Computed values

Within rev-vdW-DF2, sulfurous anhydride in Aea2 (at 3 gigapascals) is found to have a volume per atom of 15 Å3/atom. Measurements on SO2 (Aea2) at ambient pressure find a volume of 18.45 Å³/atom (143 K, diffraction).
CaAl2C2 in P-3m1 was studied in DFT-LDA, where its volume per atom equals 13 Å3/atom.
Within HSE06 hybrid DFT, TiNb2RuN4 in Pmm2 is found to have a volume per atom of 11 Å3/atom.
Within GGA-PBEsol, InGa3P3As in Amm2 (uniaxial [001] strain of +0.5%) is found to have a volume per atom of 22 Å3/atom.
Sc4AlGa3 in Cm (at 5 gigapascals) was studied in PET-OMAD-S (machine-learned potential), where its volume per atom equals 18 Å3/atom.
Within HSE06 hybrid DFT, HfRu2B2 in I4/mmm (at 4 gigapascals) is found to have a volume per atom of 12 Å3/atom.
BaMgAg2In in I-4m2 was studied in PET-MAD-S 1.6 (machine-learned potential), where its volume per atom equals 26 Å3/atom.
dipalladium silicide in I4/mmm was studied in TPSS, where its volume per atom equals 15 Å3/atom. Measurements on Pd2Si (P-62m) find a volume of 13.94 Å³/atom (diffraction).
zinc silicon diarsenide in R3m was studied in r2SCAN meta-GGA, where its volume per atom equals 22 Å3/atom.
Cd5S2Se3 in R3m ((0001) biaxial strain, ε = -1%) was studied in r2SCAN meta-GGA, where its volume per atom equals 27 Å3/atom.
SOD-zinc monoxide was studied in GGA-PBEsol, where its volume per atom equals 14 Å3/atom. When ZnO (P63mc) is measured, the volume is 11.80 Å³/atom (diffraction).
Within r2SCAN meta-GGA, Y2SbTe in R3m is found to have a volume per atom of 30 Å3/atom.
Within GGA-PBEsol, Cs4SeS5 in Cm is found to have a volume per atom of 33 Å3/atom.
Within GGA-PBEsol, YZn3As3 in P63/mmc is found to have a volume per atom of 21 Å3/atom.
Ag2GeS3 in Cc (-1% biaxial strain in the (010) plane) was studied in HSE06 hybrid DFT, where its volume per atom equals 22 Å3/atom. As measured, unstrained Ag2GeS3 (Cmc21) has a volume of 22.06 Å³/atom (diffraction).
TaV2C2 in R-3m was studied in r2SCAN meta-GGA, where its volume per atom equals 11 Å3/atom.
Within r2SCAN meta-GGA, In2AlPSb2 in I-4m2 is found to have a volume per atom of 30 Å3/atom.
Ba2YAg5S6 in C2/m was studied in GGA-PBEsol, where its volume per atom equals 22 Å3/atom.
Within HSE06+D3, N in P63/mmc (+1.5% uniaxial strain along [11-20]) (remark: doubtful: two programs disagree under rev-vdW-DF2) is found to have a volume per atom of 22 Å3/atom.
Within PBEsol+D3(BJ), Ag2CdGeS4 in I-4 ((001) biaxial strain, ε = +2.25%) is found to have a volume per atom of 22 Å3/atom.
Within HSEsol, YVIr2Al in I-4m2 is found to have a volume per atom of 17 Å3/atom.
Within Stillinger-Weber (force field), CdHgZn4Se2Te4 in C2 is found to have a volume per atom of 28 Å3/atom.
Within HSE06 hybrid DFT, Pb3GeO in Imma is found to have a volume per atom of 24 Å3/atom.
Within r2SCAN meta-GGA, Mg6SiO8 in Fm-3m is found to have a volume per atom of 10 Å3/atom.